wurtzite-derived zinc silicon nitride was studied in a hybrid's calculation of manganese's light (HSE06 ΔSCF on r2SCAN+U's structure, scaled to measurement), where its E<sub>em</sub>(Mn²⁺) equals 2.052 eV.

Within r²SCAN, YNb4S8 in P63/mmc (remark: the magnetic order is undecided) is found to have a max. atomic moment of 0.08 Bohr magnetons, a net magnetization of 0.02 T, a spin polarization ratio at the Fermi energy (absolute value) of 22 % and an energy of the lowest non-ferromagnetic order relative to the ferromagnetic state of 1.2 meV per magnetic atom.

Within r²SCAN, Ta<sub>3</sub>Nb<sub>5</sub> in #123 is found to have a rigidity modulus of 41 GPa and a modulus of elasticity of 115 GPa.

CsBiZnTe3 in Cmcm was studied in HSE06, where its computed direct gap E<sub>g</sub>^dir equals 1.14 eV and its computed band gap with SOC equals 0.47 eV.

Within r2SCAN+rVV10, ZrSn2F8 in P-1 is found to have a rigidity modulus of 15 GPa and a modulus of elasticity of 36 GPa.

Within r²SCAN, Ga<sub>2</sub>MoO<sub>6</sub> in #136 is found to have a magnetization M of 0.00 μB/atom.

Within r²SCAN, a (01-12) slab of Ni<sub>2</sub>O<sub>3</sub> (dinickel trioxide) in #167 is found to have a surface energy of 1.13 J m-2.

Within r2SCAN+rVV10, the (001) surface of Ca2CdAs2 in Cmc21 (remark: may be polar) is found to have a surface energy of 0.88 J m-2.

stannite SnHgCu2Te4 was studied in r2SCAN+rVV10, where its elongation ratio of the Wulff shape equals 1, its flatness of the Wulff polyhedron equals 1.09, its largest {hkl} Wulff area fraction equals 31 %, its weighted surface energy of the Wulff shape equals 0.459 J m-2, its formation energy at a particle size of 5 nm equals -0.058 eV atom⁻¹ and its particle sphericity from the Wulff construction equals 0.96.

Sr<sub>7</sub>Au<sub>3</sub> in #186 was studied in r2SCAN+rVV10, where its magnetization M equals 0.00 μB/atom.

Within r²SCAN, Cu<sub>8</sub>Si in #139 is found to have a ρ<sub>calc</sub> of 8.60 g/cm^3, an energy above the lowest-energy combination of other phases of 16 meV atom⁻¹, an E<sub>coh</sub> per atom of 4.01 eV atom⁻¹ and a DOS at the Fermi level of 0.28 per eV per atom.

Within r²SCAN, a (21-31) slab of willemite (zinc orthosilicate) is found to have a surface energy of 1.08 J m-2.

Within r²SCAN, Sr5InAl5 in P-6m2 is found to have a ρ<sub>calc</sub> of 3.55 g/cm^3, an energy above the lowest-energy combination of other phases of -9 meV atom⁻¹, an E<sub>coh</sub> per atom of 3.01 eV atom⁻¹ and a DOS at the Fermi level of 0.58 per eV per atom.

Within HSE06, Mg<sub>3</sub>HgO<sub>4</sub> in #31 is found to have a formation enthalpy of -2.06 eV atom⁻¹.

Within r²SCAN, Ho2Ir3Ga9 in Cmcm is found to have a formation enthalpy of -0.74 eV atom⁻¹.

Ce<sub>2</sub>Cu<sub>2</sub>Zn in #12 was studied in r²SCAN, where its ρ<sub>calc</sub> equals 7.53 g/cm^3, its energy above the lowest-energy combination of other phases equals 17 meV atom⁻¹, its E<sub>coh</sub> per atom equals 3.62 eV atom⁻¹ and its DOS at the Fermi level equals 1.18 per eV per atom.